1. C3H9ClSi in P21/m, No. 11, at 0.5 GPa: HSE06+D3 a-axis lattice constant 6.139 angstrom, unit-cell parameter b 7.488 angstrom, unit cell dimension c 6.439 angstrom, ρ 1.219 g cm⁻³, average nearest-neighbor distance 1.217 angstrom, shortest Cl–neighbor distance in the first coordination shell 2.099 angstrom; vs observed: C3H9ClSi (P21/m): a = 6.292, b = 7.735, c = 6.745 Å (single crystal, 157 K, single-crystal X-ray diffraction, on the paper's own axes)